LDA run on Cs6OI4 (No. 167) finished: effective mass of electrons = 0.30 m0
PBE run on K2PtBr4 (P4/mmm), +2.4% biaxial strain in the (001) plane (remark: without LO-TO splitting) finished: maximum zone-center phonon frequency (no LO-TO splitting) = 218 1/cm [expt.: unstrained K2PtBr4 (P4/mmm): highest zone-centre phonon 232 cm⁻¹ (powder, far-infrared transmission)]
PBEsol run on AgLiTaNbO6 (R3) finished: effective mass of electrons = 1.79 m0
r2SCAN run on Co3In2Bi2 (No. 12) finished: density of states within about 0.2 eV of the Fermi energy = 0.444 states/eV per atom, spin polarization P close to the Fermi level = -1.49 %, largest single-site spin moment (m_max) = 1.718 Bohr magnetons
Stillinger-Weber (force field) run on Cd4ZnS3Se2 (No. 160) finished: volume per atom = 24.9 Å^3/atom
r2SCAN run on B-Ta2O5, +2.25% biaxial strain in the (010) plane finished: longest O bond length in the first coordination shell = 2.163 Å, ε_zz (z normal to the (010) plane) = -1.880 %
PBE run on AlGa3P4 (No. 215), +1.2% biaxial strain in the (001) plane finished: theoretical bandgap = 1.49 eV
LDA run on CaZnCl4 (No. 10) finished: effective mass of electrons = 0.42 m0
PBEsol run on SnGe5Se6 (No. 6), +1% biaxial strain in the (001) plane (remark: doubtful: the gap is so narrow that the bands may be crossed or inverted) finished: theoretical bandgap = 0.14 eV
PET-OMat-S (machine-learned potential) run on Pb2CdSe3 (No. 71) finished: volume per atom = 27.9 Å^3/atom
PBE run on CuAu-ordered GaAlN2 finished: energy difference ΔE with respect to the Pmn21 phase = 9.46 meV/atom
PBEsol run on fcc Cu, -1% biaxial strain in the (001) plane (remark: doubtful) finished: ε_zz (z normal to the (001) plane) = 1.601 %